First-principles data

Task: estimate the v2-sregTM result for a (11-20) slab of BaPd2Au (R-3m, no. 166) (thickness t = 11.6 Å).
Answer: density of states within about 0.2 eV of the Fermi energy 0.384 states/eV per atom

Task: estimate the r²SCAN+D4 result for an As substitutional on Te (As_Te) (site 1 of 2) in ordered CdSe0.6Te0.4 (Cm, no. 8) (1 in every 6 substituted) (remark: doubtful: the moment doesn't fit the electron count, so bands are partly filled on this k-mesh).
Answer: calculated maximum gap around the Fermi energy 0.331 eV and calculated energy gap between occupied and unoccupied states 0.000 eV
Experiment gives CdSe0.6Te0.4 (hexagonal, P63mc) a band gap of 1.55 eV (film, optical absorption).

Task: estimate the DFT-PBEsol result for TiVWFe9 (R3m, no. 160).
Answer: calculated density 9.782 g/cm³, nearest-neighbor distance averaged over all atoms 2.448 angstrom, cell parameter a 5.017 angstrom, lattice parameter c 18.35 angstrom and average distance d_avg from Fe to the 12 nearest atoms 2.503 angstrom

Q: What does DFT-PBEsol give for a (110) slab of ScIrCoSn (F-43m, no. 216) (thickness t = 6.7 Å)?
A: The magnetization M is 0.0 Bohr magnetons per atom.

Task: estimate the DFT-PBEsol result for Mg2SiO4 (P-3m1).
Answer: enthalpy of formation -2.8 eV per atom
In experiments on Mg2SiO4 (olivine, Pnma), the formation enthalpy is -2170.4 kJ/mol (298.15 K).

Task: estimate the PBEsol+DMFT result for TaV2Fe3 (P4/mmm, no. 123).
Answer: largest long-lived d-shell local moment in the paramagnetic state 0.374 Bohr magnetons and maximum instantaneous local moment of a d shell 1.824 Bohr magnetons

Q: What does DFT-HSE06 give for a neutral Se-on-Nb antisite defect (Se_Nb) in Na3NbS2Se2 (Fmm2, no. 42) (supercell size: 32 atoms)?
A: The calculated maximum gap around the Fermi energy is 1.047 eV, the calculated energy gap between occupied and unoccupied states is 1.034 eV, the net spin magnetic moment per cell is 1 Bohr magnetons and the maximum site-projected spin moment is 0.290 Bohr magnetons.

Task: estimate the DFT-r2SCAN result for a neutral Pt-on-Ni antisite defect (Pt_Ni) in Pt2NiCu5 (Pbam, no. 55) (32-atom cell, μ_i = μ_i(pure element)).
Answer: energy of formation -0.2 eV